Simulation summary

Within r2SCAN+D3(BJ), YScAlN$_{3}$ (#156) is found to have a static relative permittivity of 37.2.
Cs2LiInCl6 (P4/mmm) (+3.6% uniaxial strain along [110]) was studied in DFT-PBEsol, where its calculated smallest valence-to-conduction band gap at the same k-point equals 1.126 eV.
Experimentally, K2Te (Fm-3m) has a volume of 45.15 Å³/atom (diffraction). Within DFT-PBEsol, K$_{2}$Te (#225) is found to have a V/N of 44.3 Å³/atom.
Within TPSS, a sheet of TiSn$_{2}$S$_{6}$ (in-plane strain: +1.5%, biaxial) is found to have an ionisation energy of 6.64 eV.
SmLaRh$_{2}$Pt$_{2}$ (#44) ((001) plane strained biaxially by -1.5%) was studied in MACE-MPA-0 (machine-learned potential), where its strain energy equals 4.319 meV per atom and its average in-plane normal stress (+ tensile, − compressive) equals -2.451 GPa.
Within rev-vdW-DF2, Sn4C3Ge (P3m1) (+1.5% uniaxial strain along [0001]) is found to have a calculated bandgap of 0.00 eV.
Within PET-MAD-S 1.6 (machine-learned potential), ordered Ge$_{2.5}$Si$_{0.5}$N$_{4}$ (#82) (remark: without LO-TO splitting) is found to have an ω$_{max}$(Γ) of 882 cm^-1.
Within SevenNet-0 (machine-learned potential), Sr$_{3}$CaHF$_{7}$ (#38) is found to have a Hill shear modulus of 27.04 GPa and an isotropic Young's modulus in the Voigt–Reuss–Hill (VRH) scheme of 71.34 GPa.
BaC2 (C2/c) was studied in WC, where its V/N equals 22.6 Å³/atom.
Cd2HgF6 (C2/c) was studied in GLLB-SC, where its electron band mass equals 0.49 m_e.
In experiments on PtSe2 (P-3m1), the volume is 20.18 Å³/atom (diffraction). 1T-PtSe$_{2}$ was studied in DFT (LDA), where its V/N equals 20.0 Å³/atom.
Within DFT-PBEsol, T2-V$_{5}$B$_{2}$Si (uniaxial [110] strain of +3%) is found to have a N(E) within ~0.4 eV of E$_{F}$ of 0.496 states/eV per atom, a strain energy of 12.14 meV per atom and an applied uniaxial stress (σ > 0 for tension) of 11.67 GPa.
Within PET-OMat-S (machine-learned potential), RbCr$_{2}$O$_{6}$ (#227) is found to have a V/N of 13.4 Å³/atom.
HfTiSe4 (P-4m2) (at 4 GPa) was studied in DFT-PBEsol (remark: doubtful), where its N(E) within ~0.2 eV of E$_{F}$ equals 0.122 states/eV per atom.
Within rev-vdW-DF2, HfPdTe$_{4}$ (#164) is found to have a c-axis resistivity scaling figure of merit (ρ$_{0λ}$) of 59.84 10⁻¹⁶ Ω m².
Mn3BPO7 (Cm) was studied in PBE+U, where its magnetic moment per atom equals 0.00 Bohr magnetons per atom.